First-principles data

RbK2ScCl6 (space group R-3), +1.5% uniaxial strain along [11-20]
functional: r2SCAN
low-frequency dielectric constant: 6

MgZnSSe (space group R3m), +1.5% biaxial strain in the (10-10) plane
functional: r2SCAN
low-frequency dielectric constant: 8

HgMg<sub>2</sub>Se<sub>5</sub>Zn<sub>2</sub> (space group I-4m2), at 0.5 GPa
functional: r2SCAN
low-frequency dielectric constant: 11

hexagonal germania, +0.8% uniaxial strain along [1-100]
functional: r2SCAN
low-frequency dielectric constant: 6
lab value: unstrained GeO2 (P42/mnm): static permittivity = 14.5 (single crystal, in the basal plane, infrared reflectance)

LuAsO4 (space group I41/a)
functional: PBEsol
low-frequency dielectric constant: 13

Br<sub>4</sub>HfI<sub>2</sub>Rb<sub>2</sub> (space group C2/m)
functional: PBEsol
low-frequency dielectric constant: 8

LaTe<sub>2</sub> (lanthanum ditelluride) (space group C2/m), +1.5% uniaxial strain along [100], other dimensions held
functional: r2SCAN
remark: doubtful
low-frequency dielectric constant: 23

Rb2KTeH (space group P4/mmm)
functional: PBEsol
low-frequency dielectric constant: 13

Ba<sub>2</sub>BrLiO<sub>2</sub> (space group R-3m)
functional: r2SCAN
low-frequency dielectric constant: 8

Al<sub>2</sub>AsInP<sub>2</sub> (space group P3m1)
functional: PBEsol
remark: doubtful
low-frequency dielectric constant: 12

CaMgO<sub>6</sub>Sn<sub>2</sub> (space group R3)
functional: r2SCAN
low-frequency dielectric constant: 10

Mg<sub>2</sub>OSe<sub>3</sub> (space group P2<sub>1</sub>), on the lattice of Mg2S3O
functional: PBEsol
remark: doubtful
low-frequency dielectric constant: 17

AsNa<sub>3</sub>Sb<sub>2</sub>Sr<sub>3</sub> (space group P-62m), at 6 GPa
functional: PBEsol
remark: doubtful
low-frequency dielectric constant: 15

InN<sub>2</sub>Sc (space group R3m)
functional: PBEsol
remark: doubtful
low-frequency dielectric constant: 13

cubic aluminium phosphide, +4.5% shear strain between [110] and [001]
functional: r²SCAN+D3(BJ)-ATM
low-frequency dielectric constant: 9
lab value: unstrained AlP (zincblende, F-43m): static permittivity = 9.8

Cl<sub>2</sub>F<sub>4</sub>GaTl (space group C2/m)
functional: PBEsol
remark: doubtful
low-frequency dielectric constant: 11